First-principles data

Q: What does SCAN0 give for MgGeO3 (magnesium metagermanate) (P21/m, monoclinic) (uniaxial strain ∥ [010]: -1.5%)?
A: The calculated energy gap is 6.35 eV.
Measurements on unstrained MgGeO3 (Pbca) find an optical gap of 5.68 eV (polycrystal, 295 K, diffuse reflectance).

Q: What does PBEsol+D3(BJ) give for Hg2CdTe3 (P-3m1, trigonal)?
A: The calculated energy gap is 0.00 eV.

Q: What does rVV10 give for CdI2-type nickel dioxide (uniaxial strain ∥ [1-100]: +0.8%) (remark: doubtful: it relaxed to a cell whose proportions differ from the given one's by over 8%)?
A: The calculated energy gap is 0.68 eV.

Task: estimate the DFT (r2SCAN) result for Sc3IrZn2 (I4/mmm) (-1% biaxial strain in the (001) plane).
Answer: calculated energy gap 0.00 eV

Q: What does hybrid DFT (HSE06) give for LaSnSbO6 (P-31c, trigonal)?
A: The calculated energy gap is 5.10 eV.

Q: What does r2SCAN+SOC give for CrTl (Fd-3m, cubic)?
A: The calculated energy gap is 0.00 eV.

Task: estimate the TPSSh result for C16H24Br4CuN2 (C2, monoclinic).
Answer: calculated energy gap 1.64 eV

Q: What does DFT (r2SCAN) give for MgMo5Se8 (F-43m, cubic)?
A: The calculated energy gap is 0.31 eV.

Task: estimate the mBEEF result for 2H-tantalum disulfide ((0001)-plane biaxial strain: +0.5%).
Answer: calculated energy gap 0.00 eV

Q: What does DFT-PBEsol give for Mg2Pt2Si3 (C2/m, monoclinic)?
A: The calculated energy gap is 0.00 eV.

Task: estimate the rVV10 result for CmPd3 (Pm-3m, cubic) (uniaxial strain ∥ [110]: +1.5%).
Answer: calculated energy gap 0.00 eV

Q: What does r2SCAN+D3(BJ) give for Sb2AsS2 (C2/m, monoclinic) ((100)-plane biaxial strain: +1.5%)?
A: The calculated energy gap is 0.55 eV.

Task: estimate the HSEsol result for MgLaIrGe2 (I-4m2, tetragonal) (uniaxial strain ∥ [001]: +2.4%).
Answer: calculated energy gap 0.00 eV

Q: What does DFT (r2SCAN) give for monoclinic Cu2GeS3 (Cc) (+1.12% shear strain between [001] and [010])?
A: The calculated energy gap is 0.45 eV.
In the lab, unstrained Cu2GeS3 (Cc) shows a band gap of 1.59 eV (exciton photoluminescence).

Task: estimate the B3PW91 result for LaTaN2O (Fmmm, orthorhombic) (biaxially strained by +1.5% in the (100) plane, cell otherwise fixed).
Answer: calculated energy gap 1.98 eV
In the lab, unstrained LaTaN2O (C2/m) shows a band gap of 1.99 eV (powder, diffuse reflectance).

Q: What does DFT (LDA) give for La2OS2 (P4/nmm)?
A: The calculated energy gap is 0.00 eV.

Task: estimate the DFT-PBEsol result for NiCuAl4 (P3m1, trigonal) ((10-10)-plane biaxial strain: -2%).
Answer: calculated energy gap 0.00 eV

Q: What does SOGGA11-X give for CsBrF2 (P63/mmc, hexagonal) (same cell size and shape as CsIF2)?
A: The calculated energy gap is 7.00 eV.

Q: What does hybrid DFT (HSE06) give for TlNiF3 (Pm-3m, cubic) (same cell size and shape as TlPdF3)?
A: The calculated energy gap is 4.33 eV.

Task: estimate the PBEsol+SOC result for UFe3B2 (P6/mmm, hexagonal) (biaxially strained by +4.5% in the (0001) plane, cell otherwise fixed).
Answer: calculated energy gap 0.00 eV

Task: estimate the hybrid DFT (HSE06) result for ordered Mg0.6Zn0.4Te (Cm, monoclinic).
Answer: calculated energy gap 2.80 eV

Task: estimate the DFT (LDA) result for C4F6 (R-3m, rhombohedral).
Answer: calculated energy gap 5.98 eV

Q: What does TM give for NbW2Mo8 (C2/m) (-0.8% biaxial strain in the (010) plane)?
A: The calculated energy gap is 0.00 eV.

Task: estimate the hybrid DFT (HSE06) result for HgS (mercury sulfide) (R3m, rhombohedral).
Answer: calculated energy gap 0.46 eV
As measured, HgS (P3121) has a band gap of 2.0 eV (red form).

Task: estimate the DFT-PBEsol result for Cd5Mg2Te7 (R3m, rhombohedral) (uniaxial strain ∥ [0001]: -2.4%).
Answer: calculated energy gap 0.91 eV

Q: What does HSEsol give for IrMo4Al5 (P4/mmm, tetragonal)?
A: The calculated energy gap is 0.00 eV.

Q: What does hybrid DFT (HSE06) give for TiMoReS6 (P3m1, trigonal)?
A: The calculated energy gap is 0.00 eV.

Task: estimate the vdW-DF-cx result for AgIn8Bi2 (C2/m, monoclinic).
Answer: calculated energy gap 0.00 eV

Task: estimate the MS2 result for SrWPO2 (P4/mmm, tetragonal) (P = 4 GPa).
Answer: calculated energy gap 0.00 eV

Q: What does DFT-PBEsol give for Fe5Sn2Si (Cmmm) (remark: not the ground state)?
A: The calculated energy gap is 0.00 eV.

Q: What does DFT-PBEsol give for Ga3B3As4P2 (P3m1, trigonal) (remark: doubtful: the gap is so narrow that the bands may be crossed or inverted)?
A: The calculated energy gap is 0.03 eV.

Task: estimate the DFT (r2SCAN) result for YPt3B2 (P6/mmm, hexagonal).
Answer: calculated energy gap 0.00 eV